DFT results

With the Hubbard-I limit (on PBEsol, with multiplets scaled to measurement), we obtain for EuAlSiH (P3m1) a valency of the f-element ion within the Hubbard-I approximation of 2. Calculations on SnS with Tl impurities at 10^19 cm⁻³, grown at 430 °C under conditions corresponding to 0.5 on a scale from anion-poor (0) to anion-rich (1) with HSE (33% exact exchange) defect energies in mass action yield a log10 hole carrier concentration (cm-3) of 19.01 and a decimal logarithm of the compensation charge density in cm⁻³ of 15.4. Calculations on GaAs–GaP alloy (10% GaP) doped with Be to 10^15.4 cm⁻³ and grown at 800 °C at anion share 0.55 with HSE (33% exact exchange) defect energies in mass action (remark: an upper limit) yield a decimal logarithm of the compensation charge density in cm⁻³ of 12. With Quantum ESPRESSO (PBE, charged gate), we obtain for F|Si4|H at +1.5% strain with 17×10¹² holes per cm² a band gap change due to the Stark effect of 27 meV and a CET of 1.78 nm.